Measurements on TiCo2 (Fd-3m) find a volume of 12.55 Å³/atom (diffraction). At the DFT (PBEsol) level, cubic Laves phase TiCo₂ shows a cell volume per atom of 11.8 Å3/atom. At the vdW-DF3-opt1 level, substitutional hafnium on the tantalum site in monoclinic Ta₂W₃Mo₂ (#12) (substituted fraction x = 1/8) shows a near-Fermi-level density of states (DOS, window half-width ≈ 0.4 eV) of 0.601 states/eV per atom. In experiments on CdSnP2 (I-42d), the formation enthalpy is -89.8 kJ/mol. At the LAK level, chalcopyrite CdSnP₂ shows an E_f of -0.22 eV/atom. According to hybrid DFT (HSE06), a (100) slab of monoclinic AgTeI (#12) (slab thickness = 10.9 Å) has an ionization potential of 5.85 eV. At the r²SCAN+D3(BJ) level, a (010) slab of monoclinic Nb₂TiC₃ (#12) (slab thickness = 9.3 Å) shows a work function of 3.74 eV. According to PBEsol+DMFT, substitutional chromium on the nickel site in CsCl-type NiAl (12.5% Cr doping) has a maximum long-time d-shell magnetic moment in the paramagnetic phase of 0.810 Bohr magnetons and a highest instantaneous on-site magnetic moment of the d electrons of 2.071 Bohr magnetons. According to hybrid DFT (HSE06), orthorhombic Cs₄N₆BrCl (#65) has a calculated density of 3.621 g/cc, an average nearest-neighbor distance of 2.306 Å, a unit-cell parameter a of 8.987 Å, a unit-cell parameter b of 8.989 Å, a c of 8.299 Å and a mean bond length at the Br site for 18-fold coordination of 4.095 Å. At the hybrid DFT (HSE06) level, a (010) slab of monoclinic PbHfO₃ (#11) (slab thickness = 5.1 Å) shows an ionization potential of 6.28 eV. According to DFT (r2SCAN), a (100) slab of monoclinic Ba₈Au₂P (#12) (slab thickness = 13.2 Å) (remark: doubtful: it includes the strain energy of another functional's geometry) has a specific surface energy of 0.22 J/m². At the DFT (r2SCAN) level, a (101̄0) slab of trigonal Pt₂Ag (#164) (slab thickness = 11.9 Å) shows a specific surface energy of 1.61 J/m². According to DFT (r2SCAN), Si substituting for Bi in MnBiSe2I (C2/m) (16.7% Si) (remark: not the ground state) has a cell spin magnetic moment of 29 Bohr magnetons and a highest spin moment of any atom of 4.581 Bohr magnetons. At the DFT (r2SCAN) level, monoclinic Lu₄As₂SbBi (#10) shows a near-Fermi-level density of states (DOS, window half-width ≈ 0.4 eV) of 0.136 states/eV per atom. At the MACE-MPA-0 (machine-learned potential) level, tetragonal NaAgGaAlO₄ (#82) shows an elastic stiffness c44 of 51.42 GPa, a highest phonon frequency at q = 0 for the cell used in the calculation of 728.2 cm-1, a Hill-averaged Poisson ratio of 0.322, a speed of sound (longitudinal, polycrystalline) of 5.395 km/s, a polycrystalline shear wave velocity of 2.765 km/s and a θD from the mean sound velocity of 387.9 K. At the DFT (r2SCAN) level, a (001) slab of tetragonal PdCu₂ (#139) (slab thickness = 8.9 Å) shows a specific surface energy of 1.85 J/m². According to DFT-LDA, CaNi3Cu2 (Cmmm) has a near-Fermi-level density of states (DOS, window half-width ≈ 0.4 eV) of 1.011 states/eV per atom. At the DFT (r2SCAN) level, BaSr3Cu2Si4O14 (Cm) (remark: doubtful) shows an electron effective mass of 2.29 m_e.